{"formula": "tetragonal Pt₅GaP", "sg": "P4/mmm", "xc": "DFT (PBEsol)", "theoretical band gap [eV]": 0.0}
{"formula": "α-Ti", "case": "P = 15 GPa", "experiment": "Ti (P63/mmc) at ambient pressure: band gap 0 eV (a metal, no gap)", "xc": "SCAN", "theoretical band gap [eV]": 0.0}
{"formula": "B1 LiCl", "experiment": "band gap 9.5 eV (NaCl structure, approximate value)", "xc": "PBE+D3(BJ)", "theoretical band gap [eV]": 6.6}
{"formula": "NbFeSb half-Heusler", "case": "P = 3 GPa", "experiment": "NbFeSb (F-43m) at ambient pressure: band gap 0.51 eV (at an unstated temperature, from high-temperature transport measurements)", "xc": "GLLB-SC", "theoretical band gap [eV]": 1.3}
{"formula": "cubic VFeSb", "case": "P = 4 GPa", "xc": "r2SCAN meta-GGA", "theoretical band gap [eV]": 0.6}
{"formula": "trigonal CaMg₂N₂", "sg": "P3̄m1", "experiment": "band gap 3.25 eV (powder, optical reflectance)", "xc": "GW (G₀W₀@PBE)", "theoretical band gap [eV]": 3.2}
{"formula": "cadmoselite (CdSe)", "case": "P = 2 GPa", "experiment": "CdSe (hexagonal, P63mc) at ambient pressure: band gap 1.75 eV", "xc": "HSE06 hybrid DFT", "theoretical band gap [eV]": 1.4}
{"formula": "MgCdS2", "sg": "P-4m2", "xc": "DFT-LDA", "theoretical band gap [eV]": 2.0}
{"formula": "NaCl-type BaS", "experiment": "band gap 3.78 eV (rock salt, indirect)", "xc": "DFT (PBE)", "theoretical band gap [eV]": 2.2}
{"formula": "zinc-blende ZnS", "sg": "F-43m", "case": "+4.5% shear strain between [001] and [110]", "experiment": "unstrained ZnS (sphalerite, F-43m): band gap 3.54 eV (298 K)", "xc": "GW (G₀W₀@PBE)", "theoretical band gap [eV]": 3.2}
{"formula": "trigonal K₂PdC₂", "sg": "P3̄m1", "experiment": "optical gap 2.55 eV (at the absorption edge's inflection point, at an unstated temperature, by diffuse reflectance, on a powder)", "xc": "HSE06@PBE", "theoretical band gap [eV]": 2.3}
{"formula": "hexagonal CaAuSb", "sg": "P6₃/mmc", "xc": "HSEsol", "theoretical band gap [eV]": 0.0}
{"formula": "zinc-blende AlP", "sg": "F-43m", "experiment": "band gap 2.45 eV (300 K, indirect)", "xc": "HSE06 hybrid DFT", "theoretical band gap [eV]": 2.3}
{"formula": "rhombohedral LiNO₃", "sg": "R3̄c", "case": "under biaxial strain of +2.4% in the (0001) plane", "xc": "DFT-LDA", "theoretical band gap [eV]": 3.0}
{"formula": "cubic perovskite RbZnF₃", "xc": "HSE06@PBE", "theoretical band gap [eV]": 6.3}
{"formula": "rock-salt AgI", "experiment": "AgI (phase not stated): band gap 2.8 eV (direct)", "xc": "GW (G₀W₀@PBE)", "theoretical band gap [eV]": 1.5}